| crystal | space group | method | cell volume per atom [Å³/atom] | measured |
|---|---|---|---|---|
| TiOBr | Pmmn | DFT (PBEsol) | 18.2 | volume 18.77 Å³/atom (diffraction) |
| ZnAl2O4 spinel | Fd-3m | AM05 | 9.5 | volume 9.44 Å³/atom (diffraction) |